First-principles data

Within DD-r2SCANH with spin-orbit coupling, trigonal BaF6Pb2 (P3, trigonal) is found to have an excess of the least direct gap over the band gap by DD-r2SCANH of 0.21 eV.
Within the free ion's multiplets, Eu2ZnH4Br2 (C2) is found to have a free f ion's effective moment at 300 K of 7.9 μB.
Within r2SCAN+rVV10, Li2BaAg2 (I4/mmm) is found to have a density of 4.93 g/cm³, a cohesive energy of 2.50 eV/atom and a states at Fermi level of 0.513 per eV per atom.
cubic AlNbOs2 (Fm-3m, cubic) was studied in DFT (r2SCAN), where its density equals 13.99 g/cm³, its energy above competing phases equals -188 meV/atom, its cohesive energy equals 7.12 eV/atom and its states at Fermi level equals 0.06 per eV per atom.
Within DFT (LDA), tetragonal PSU (P4/nmm, tetragonal) (remark: the magnetic order is undecided) is found to have a magnetic moment of 0.0 μB/atom. In the lab, it shows a saturation moment per atom of 0.3433 μB (single crystal, 20 K, vibrating-sample magnetometry).
orthorhombic F3STa (Immm, orthorhombic) was studied in r2SCAN+rVV10, where its magnetic moment equals 0.0 μB/atom.
tetragonal tungsten digermanide (I4/mmm, tetragonal) (compare: elements) was studied in DFT (LDA), where its theoretical band gap in LDA equals 0.00 eV.
ZnHfN2 (P2/m) was studied in DFT (r2SCAN), where its formation energy equals -1.1 eV/atom.
Within PBEsol+DMFT at 600 K, CoF3 (C2/c) (double counting: following, kelvin: 600) is found to have a magnetic ions' share of the states at the poorer edge of the gap by DMFT, taken as 0 if there is no gap or a wide band sets it of 83 %.
Within DFT (r2SCAN), rhombohedral MnNi2Sb2V (R3m, rhombohedral) is found to have a largest atomic moment of 3.95 μB, a magnetisation of 0.69 T, a size of the spin polarisation at Fermi level of 96 % and a lead of parallel spins over the best other order of 57 meV per magnetic atom.
Within r2SCANh, cubic Cu3Li5Se4 (P-43m, cubic) is found to have a magnetic moment of 0.0 μB/atom.
Mn2UN3 (P63/mmc) was studied in the learned potential PET-OMATPES, at its own relaxed structure and not DFT's, where its volume in a learned potential, at its own relaxed structure equals 13.62 Å³ per atom, its formation energy in a learned potential, at its own relaxed structures equals -0.782 eV per atom and its energy above rivals in a learned potential, at its own relaxed structures equals 251 meV per atom.
tetragonal Cr2O6Te (P42/mnm, tetragonal) was studied in r2SCAN+U, where its volume equals 10 Å³/atom. Experiment gives it a volume of 10.35 Å³/atom (diffraction).
Within r2SCAN+rVV10, CsGaS2-mC16 (C2/c, monoclinic) is found to have a density of 3.67 g/cm³ and a cohesive energy of 3.73 eV/atom.
Within r2SCAN+rVV10, orthorhombic LuSbSe3 (Pnma, orthorhombic) is found to have a magnetic moment of 0.0 μB/atom.
monoclinic ClIPd (Pc, monoclinic) was studied in hybrid DFT (HSE06), where its theoretical band gap equals 1.2 eV.
Within r2SCAN+rVV10, Rb2Zn3GeSb4 (C222) is found to have a volume of 29 Å³/atom.
Within DFT (r2SCAN), CsPb2InO6 (C2/m) is found to have a magnetic moment of 0.0 μB/atom.
CdI2-type MgBr2 (P-3m1) was studied in vdW-DF3-opt2, where its formation energy equals -1.5 eV/atom. Experimentally, it has a formation enthalpy of -519 kJ/mol, or -1.79 eV/atom (298 K).
NdRu2P2 (I4/mmm) was studied in DFT (r2SCAN), where its bulk modulus equals 95 GPa.
hexagonal NiPtY (P63/mmc, hexagonal) was studied in DFT (r2SCAN), where its magnetic moment equals 0.0 μB/atom.
Within DFT (r2SCAN), cubic InPbZr6 (Fm-3m, cubic) is found to have a formation energy of -0.3 eV/atom.
tetragonal Ba2MnO2Sb2Zn2 (I4/mmm, tetragonal) was studied in DFT (r2SCAN) (remark: the magnetic order is undecided), where its largest atomic moment equals 4.09 μB, its magnetisation equals 0.00 T, its size of the spin polarisation at Fermi level equals 0.0 % and its lead of parallel spins over the best other order equals -2.8 meV per magnetic atom.
Within r2SCAN+U, orthorhombic Cl2Cr2O (Fddd, orthorhombic) is found to have a largest atomic moment of 3.06 μB, a magnetisation of 0.00 T and a lead of parallel spins over the best other order of -39 meV per magnetic atom.